Simulation summary

## orthorhombic Na3InO2 (space group Pmmm, No. 47)
r2SCAN meta-GGA results
mean atomic volume: 17.0 A^3/atom

## hexagonal Ni3Pd3GeSi2 (space group P-6, No. 174)
WC results
mean atomic volume: 12.7 A^3/atom

## monoclinic NiPt2CoGe4 (space group Pm, No. 6)
DFT (PBEsol) results
mean atomic volume: 14.5 A^3/atom

## tetragonal Al2AgCo (space group P4/mmm, No. 123), antiferromagnetic order between adjacent (001) planes
DFT (PBEsol) results
mean atomic volume: 13.6 A^3/atom

## CdHgZnS3 (space group Imm2), +4.5% shear strain between [001] and [100]
Stillinger-Weber (force field) results
E(ε) − E(0): 4.473 meV/atom
τ_shear: 1.438 GPa

## monoclinic Mn2PI (space group Cm, No. 8)
DFT (PBE) results
largest local magnetic moment (spin contribution): 3.732 μ_B

## trigonal Bi2Sc2AsCl (space group P3m1, No. 156), at the lattice parameters of Lu2Bi2AsCl
r²SCAN+rVV10 results
average DOS within approximately ±0.4 eV of the Fermi level: 0.687 states/eV per atom

## tetragonal SnPbO3 (space group P4mm, No. 99)
DFT-LDA results
calculated electronic band gap: 0.94 eV
expt.: SnPbO3 (Fd-3m): band gap 2.8 eV (powder, UV-vis diffuse reflectance)

## hexagonal ScInO3 (space group P6_3/mmc, No. 194), at the lattice parameters of InAlO3
DFT (PBEsol) results
remark: doubtful
mh* (harmonic average over directions): 1.172 mₑ

## hexagonal AlTa8ZrC6 (space group P-6m2, No. 187)
MACE-MPA-0 (machine-learned potential) results
elastic stiffness coefficient c44: 57.72 GPa

## rhombohedral NbTiN2 (space group R-3m, No. 166)
PET-OMAD-S (machine-learned potential) results
formation energy: -1.58 eV/atom

## C11b WSi2, biaxial ε∥ = -1.5%, (100) plane
AM05 results
mean atomic volume: 13.0 A^3/atom
expt.: unstrained WSi2 (I4/mmm): volume 13.48 Å³/atom (diffraction)

## beta-Ge3N4 (space group P63/m), +1% uniaxial strain along [0001]
DFT (PBE) results
electron effective mass: 0.23 mₑ

## PtHfS2Se2, nanosheet, ε_biax = +1.6% in plane
DFT (PBEsol) results
electron effective mass: 0.41 mₑ

## triclinic GeSiS2Se2 (space group P1, No. 1), P1 ordering, 67% unlike pairs
DFT-LDA results
calculated electronic band gap: 1.39 eV

## orthorhombic AuTe2I (space group Pmma, No. 51)
PBE+D3 results
remark: doubtful
average DOS within approximately ±0.2 eV of the Fermi level: 0.121 states/eV per atom

## orthorhombic SnTi2Ba3O9 (space group Pmm2, No. 25)
DFT (PBEsol) results
formation energy: -2.95 eV/atom

## trigonal ordered HfS1.5Se0.5 (space group P3m1, No. 156)
PBE+D3(BJ) results
remark: doubtful
average DOS within approximately ±0.2 eV of the Fermi level: 0.114 states/eV per atom

## rhombohedral ScLaO3 (space group R-3c, No. 167)
HSEsol results
calculated lowest direct bandgap: 5.794 eV
expt.: ScLaO3 (Pnma): band gap 6.0 eV (onset of optical conductivity)

## orthorhombic SnSe (space group Pnma, No. 62), at the lattice parameters of GeSe
rev-vdW-DF2 results
average nearest-neighbor distance: 2.726 angstrom
avg. NN distance at the Sn site (3 neighbors): 2.757 angstrom

## rhombohedral Ta2LiNaO6 (space group R3, No. 146)
DFT (PBEsol) results
mean atomic volume: 12.0 A^3/atom

## trigonal ordered Ga0.375Al0.625N (space group P3m1, No. 156), P3m1 ordering, 12% unlike pairs
PET-MAD-S 1.6 (machine-learned potential) results
mean atomic volume: 10.8 A^3/atom

## trigonal GaIn2S4 (space group P3m1, No. 156)
DFT-LDA results
mean atomic volume: 22.9 A^3/atom

## tetragonal TiHfSi2O8 (space group I-4m2, No. 119), +2.4% equibiaxial strain in (001), other strain components zero
DFT (PBE) results
average nearest-neighbor distance: 1.732 angstrom
distance from hafnium to the closest atom in its first coordination shell: 2.153 angstrom
maximum first-shell Hf–neighbour separation r_max: 2.260 angstrom